Computed values

Crystal, Symmetry, Case, Functional, Remark, ΔHf [eV atom⁻¹], experiment
Zn3PbTe4, P6_3mc, -, DFT-PBE, doubtful: it includes the strain energy of another functional's geometry, -0.33, -
Bi4SbO4I, C2/m, -, MACE-MPA-0 (machine-learned potential), -, -0.96, -
Al3As2Sb, P3m1, -, PBE+D3(BJ), -, -0.27, -
Pd3Cd3Al2, Pmm2, -, DFT-PBE, -, -0.31, -
CoVS4, Cmmm, -, DFT-PBE, -, -0.51, -
LiLaRu2O6, Imm2, -, optB88-vdW, doubtful: it includes the strain energy of another functional's geometry, -2.03, -
21R-SiC, R3m, -, LAK, doubtful: it includes the strain energy of another functional's geometry, -0.30, "SiC (phase not stated): formation enthalpy -66.2 kJ/mol, or -0.343 eV/atom (298 K)"
10H-ZnS, -, -, DFT-PBEsol, -, -0.81, ZnS (F-43m): formation enthalpy -206.1 kJ/mol
Ga2SbCl, P-6m2, -, MACE-MPA-0 (machine-learned potential), doubtful: it includes the strain energy of another functional's geometry, -0.26, -
Zr2SnPtS8, C2/m, "C2/m-type order, 33% pairs of dissimilar atoms", revPBE, doubtful: it includes the strain energy of another functional's geometry, -0.89, -
ZrSnS2Se2, P2/m, -, optB88-vdW, doubtful: it includes the strain energy of another functional's geometry, -0.88, -
FeCoB2, Pmc2_1, -, DFT (LDA), doubtful: it includes the strain energy of another functional's geometry, -0.49, -
LiSb2NbO6, P4mm, -, DFT-PBE, doubtful: it includes the strain energy of another functional's geometry, -1.61, -
Be3VO4, Pm-3m, -, DFT-PBEsol, -, -1.88, -
SrCoNiF7, C2, -, PBE+U, -, -2.84, -
cubic InP, F-43m, -, DFT-PBE, -, -0.24, "formation enthalpy -75 kJ/mol, or -0.39 eV/atom (298 K, thermochemical tables)"
Ta2Co, I4/mcm, -, LAK, doubtful: it includes the strain energy of another functional's geometry, -0.05, -
YCo4B, P6/mmm, -, DFT-PBEsol, -, -0.33, -
TiW6, Fmmm, -, DFT-PBE, -, -0.02, -
ordered In0.75Ga0.25Se0.75S0.25, P3m1, -, r2SCAN+rVV10, -, -0.67, -
Nb2Ti3N5, Immm, -, DFT (LDA), doubtful: it includes the strain energy of another functional's geometry, -1.89, -
Ru3PtPdSi5, P4mm, -, MACE-MPA-0 (machine-learned potential), -, -0.47, -
ordered Ga0.2Al0.8P, I-4, -, RPBE, doubtful: it includes the strain energy of another functional's geometry, -0.58, -
InAl5N5Sb, P3m1, -, DFT (LDA), doubtful: it includes the strain energy of another functional's geometry, -1.09, -
GaYN2, P-6m2, -, PET-OMat-S (machine-learned potential), -, -0.77, -
chalcopyrite LiInTe2, I-42d, -, PET-OMat-S (machine-learned potential), -, -0.65, -
ordered PdTeSe0.5S0.5, P3m1, "P3m1-type order, 12% pairs of dissimilar atoms", PET-OMat-S (machine-learned potential), doubtful: it includes the strain energy of another functional's geometry, -0.25, -
RuAg3, Cmmm, -, DFT-PBEsol, -, 0.37, -
Ca2SrSnF8, P4mm, -, PET-MAD-S 1.6+D3(BJ) (machine-learned potential), -, -3.59, -
TaV3C4, Pm-3m, -, DFT-r2SCAN, -, -0.58, -
Na2TaNbO6, P4/mmm, -, DFT-r2SCAN, doubtful: it includes the strain energy of another functional's geometry, -2.76, -
CuScO2, P4/mmm, -, DFT-r2SCAN, doubtful: it includes the strain energy of another functional's geometry, -1.99, -